Computed values

| Compound | Space group | Case | observed | Method | Remark | Result |
|---|---|---|---|---|---|---|
| CsNi10Ge6 | P4/mmm | - | - | DFT (r2SCAN) | - | formation enthalpy -0.11 eV per atom |
| Cs4AgI3 | #123 | - | - | r2SCAN+rVV10 | - | net magnetization 0.00 μB/atom |
| LiTaIr3 | #166 | (0001) surface | - | DFT (r2SCAN) | - | surface formation energy 0.73 J/m² |
| CuHgBe2GaTe5 | C2221 | - | - | hybrid DFT (HSE06) | - | computed Eg (direct) 1.44 eV; computed SOC-corrected band gap 1.19 eV |
| NaTeO3F | #14 | (001) surface | - | r2SCAN+rVV10 | - | surface formation energy 0.39 J/m² |
| PtGa | #194 | - | - | DFT (r2SCAN) | - | K0 166 GPa |
| NaIrSeS | #156 | (11-20) surface | - | r2SCAN+rVV10 | - | surface formation energy 1.28 J/m² |
| Sc3C2 | #12 | (20-1) surface | - | DFT (r2SCAN) | - | workfunction 4.09 eV |
| LiMgTiSbO6 | R3 | - | - | DFT (r2SCAN) | - | rigidity modulus 71 GPa; Young's modulus 180 GPa |
| PdInSe2 | #166 | - | - | DFT (r2SCAN) | - | K0 84 GPa |
| Li18CaMg2Hf6Zr6N24 | #164 | - | - | DFT (r2SCAN) | - | formation enthalpy -1.41 eV per atom |
| Zr3AlGe2Si3 | #63 | (010) surface | - | DFT (r2SCAN) | - | surface formation energy 1.70 J/m² |
| BiNbO4 | #13 | - | - | DFT (r2SCAN) | - | rigidity modulus 55 GPa; Young's modulus 144 GPa |
| La5AgS8 | #82 | - | - | r2SCAN+rVV10 | - | net magnetization 0.00 μB/atom |
| BaYPd2 | #59 | - | - | DFT (r2SCAN) | - | K0 29 GPa |
| Mg6GeO8 | #225 | (100) surface | - | DFT (r2SCAN) | - | surface formation energy 1.06 J/m² |
| Mn3CdB | Pm-3m | - | - | DFT (r2SCAN) | - | volume 14.3 A^3/atom |
| Mg2GeO4 | #74 | - | Mg2GeO4 (Fd-3m): volume = 10.01 Å³/atom (diffraction) | hybrid DFT (HSE06) | - | volume 10.3 A^3/atom |
| ordered CdSe0.8S0.2 | #156 | - | - | HSE06+D3 | - | computed Eg (direct) 1.63 eV; computed SOC-corrected band gap 1.49 eV; theoretical density 5.58 g/cm³; energy above the lowest-energy combination of other phases 6 meV atom⁻¹ |
| Sr5TaSbN4 | P4/nmm | - | - | r2SCAN+rVV10 | - | formation enthalpy -1.00 eV per atom |
| Re6GaAs13 | #160 | H in an interstitial position (H_{i}) | - | a hydrogen-like model (on r2SCAN's band mass) | a hydrogen-like estimate | depth of the donor charge transition level from the CBM 0.00 eV; trap depth of the deepest defect level, relative to the nearest band edge 0.00 eV |
| Ta2Au6Al | C2/m | compare: mixture | - | DFT-PBEsol | - | V_PBEsol 16.72 A^3/atom; E_f (PBEsol) -0.197 eV per atom |
| Cu12CdZn5Ge5PoSe24 | #5 | temperature: 300 | - | Boltzmann equation in PET-MAD, on a structure that the potential relaxed and DFT didn't | - | relative coherence contribution to the lattice thermal conductivity at 300 K (BTE, machine-learned potential) 15.06 %; fraction of the scattering of heat-carrying phonons arising from four-phonon (4ph) processes at 300 K in a Boltzmann transport calculation with a machine learning interatomic potential (MLIP) 14.2 %; phonon mean free path at which the normalized cumulative κL reaches 0.5 (BTE with an MLFF, T = 300 K) 80.5 nm; phonon thermal conductivity along a at 300 K from the BTE with MLIP force constants 1.87 W/(m·K); MLIP-based phonon thermal conductivity in the b direction at 300 K from Boltzmann transport theory 1.59 W/(m·K); κL along c at 300 K (MLIP-BTE) 1.77 W/(m·K) |
| Sr2Au2O7 | #74 | - | - | hybrid DFT (HSE06) | - | computed band gap 0.82 eV |
| CaInSn2N2 | P-3m1 | - | - | r2SCAN+rVV10 | - | volume 18.5 A^3/atom |
| CsNa2BO3 | #59 | - | - | G0W0 from r2SCAN | - | minimum direct gap from r²SCAN-based G₀W₀ 4.91 eV; energy of the minimum direct gap above Eg in r²SCAN-based G₀W₀ 0.00 eV |
| YAl(BO3)2 | R-3 | - | - | DFT (r2SCAN) | - | EST(h⁺) 0.95 eV; self-trapped hole level depth 2.39 eV |
| Ni(C4H6N8)(N3)2 | #2 | - | volume = 10.23 Å³/atom (293 K, diffraction) | DFT (r2SCAN) | - | volume 10.2 A^3/atom |
| Sr3CuMgP2F3 | #164 | - | - | DFT (r2SCAN) | - | rigidity modulus 43 GPa; Young's modulus 106 GPa |
| AcAlO3 | #221 | (211) surface | - | DFT (r2SCAN) | - | E_vac − E_VBM 6.16 eV |
| AgCuZnSnTe4 | I-4 | - | - | r2SCAN+rVV10 | - | theoretical density 6.00 g/cm³; energy above the lowest-energy combination of other phases 25 meV atom⁻¹; atomization energy per atom 3.02 eV per atom |
| Y6RhTe5 | #12 | - | - | r2SCAN+rVV10 | the magnetic order is undecided | highest magnetic moment on any atom 0.07 Bohr magnetons; μ_0M_s 0.03 T; abs((N_↑ − N_↓)/(N_↑ + N_↓)) at EF 59 %; magnetic energy difference ΔE = E_other − EFM (lowest-energy other order) 1 meV per magnetic atom |